- Sr2CrReO6 in Fm-3m: DFT-r2SCAN (remark: doubtful) total magnetic moment per atom 0.1 Bohr magnetons per atom; vs observed: Sr2CrReO6 (Fm-3m): saturation moment per atom 0.129 μB (film, magnetometry)
- 2H-MnBaO3 in P63/mmc, hexagonal: rev-vdW-DF2+U (remark: not the ground state) total magnetic moment per atom 0.6 Bohr magnetons per atom
- tetragonal MnIr in P4/mmm, tetragonal, uniaxially strained by -3% along [110]: DFT-PBE (remark: doubtful) total magnetic moment per atom 0.5 Bohr magnetons per atom
- Ba3VRhO6 in C2/c: DFT-r2SCAN total magnetic moment per atom 0.2 Bohr magnetons per atom
- brunogeierite (GeFe2O4), under 6 GPa: revPBE total magnetic moment per atom 1.1 Bohr magnetons per atom
- LaFePtSn2 in I-4m2: DFT-r2SCAN total magnetic moment per atom 0.6 Bohr magnetons per atom
- tetragonal RuTiSr2O6 in P4/mmm, tetragonal: DFT-r2SCAN (remark: doubtful) total magnetic moment per atom 0.2 Bohr magnetons per atom
- monoclinic ZnFe6Si in P2/m, monoclinic: DFT-PBE total magnetic moment per atom 1.7 Bohr magnetons per atom
- monoclinic Fe2CaSi4O12 in C2, monoclinic: optB88-vdW (remark: not the ground state) total magnetic moment per atom 0.5 Bohr magnetons per atom
- Au2Co7Sn3 in P3m1: WC total magnetic moment per atom 0.7 Bohr magnetons per atom
- trigonal PbCr5La3O14 in P321, trigonal: PBE+U total magnetic moment per atom 0.7 Bohr magnetons per atom
- tetragonal VMnBa3O7 in I4mm, tetragonal: DFT-r2SCAN total magnetic moment per atom 0.3 Bohr magnetons per atom
- orthorhombic CoNaCsO2 in Cccm, orthorhombic: DFT-r2SCAN total magnetic moment per atom 0.0 Bohr magnetons per atom
- spinel ZnCr2S4 in Fd-3m, -0.5% uniaxial strain along [001]: WC total magnetic moment per atom 0.9 Bohr magnetons per atom; vs observed: unstrained ZnCr2S4 (Fd-3m): saturation moment per atom 0.8571 μB (single crystal, in a saturating field, 1.5 K, pulsed-field magnetisation)
- tetragonal Ni5Pt6Mn in P4/mmm, tetragonal, -1% equibiaxial strain in (001): DFT-PBE total magnetic moment per atom 0.8 Bohr magnetons per atom
- CuZn5O6 in P3m1: DFT-PBE total magnetic moment per atom 0.0 Bohr magnetons per atom
- orthorhombic Ni3Co3FeMn in Pmm2, orthorhombic: DFT-PBEsol (remark: doubtful) total magnetic moment per atom 1.3 Bohr magnetons per atom
- orthorhombic Co5Fe3 in Amm2, orthorhombic, -2.4% equibiaxial strain in (001): DFT-PBEsol (remark: doubtful) total magnetic moment per atom 1.8 Bohr magnetons per atom
- Fe2Ni in P-3m1: DFT-r2SCAN total magnetic moment per atom 2.1 Bohr magnetons per atom
- Ni7Pd in Fm-3m: DFT-PBEsol total magnetic moment per atom 0.6 Bohr magnetons per atom
- cubic Ti2MgO4 in Fd-3m, cubic, (001)-plane biaxial strain: +2%, cell clamped out of plane: DFT-PBEsol total magnetic moment per atom 0.1 Bohr magnetons per atom
- tetragonal TiLaO2Te in P4/mmm, tetragonal: DFT (LDA) (remark: doubtful) total magnetic moment per atom 0.0 Bohr magnetons per atom
- trigonal Mn2SrP2 in P-3m1, trigonal: WC total magnetic moment per atom 0.7 Bohr magnetons per atom
- rhombohedral CoFe3Li4S8 in R-3m, rhombohedral: DFT (LDA) total magnetic moment per atom 0.2 Bohr magnetons per atom
- monoclinic SnVTe4 in P2/m, monoclinic: rVV10 (remark: not the ground state) total magnetic moment per atom 0.2 Bohr magnetons per atom
- monoclinic NiCoFe2B4 in Pm, monoclinic: AM05 total magnetic moment per atom 0.1 Bohr magnetons per atom
- trigonal Gd2O2Se in P-3m1, trigonal, uniaxially strained by -2.4% along [0001]: DFT-PBE total magnetic moment per atom 2.8 Bohr magnetons per atom
- cubic BiFeSrCaO6 in F-43m, cubic, under 4 GPa: DFT-r2SCAN total magnetic moment per atom 0.3 Bohr magnetons per atom
- triclinic Ni5Mn2Ca2F18 in P-1, triclinic: DFT-r2SCAN total magnetic moment per atom 0.1 Bohr magnetons per atom
- monoclinic Cu4Ni3 in C2/m, monoclinic, uniaxially strained by +0.5% along [010]: DFT-PBE total magnetic moment per atom 0.0 Bohr magnetons per atom
- CuCo7 in P4/mmm: DFT-PBE total magnetic moment per atom 1.4 Bohr magnetons per atom
- tetragonal MoZr2HfO8 in P-4m2, tetragonal: DFT (LDA) total magnetic moment per atom 0.0 Bohr magnetons per atom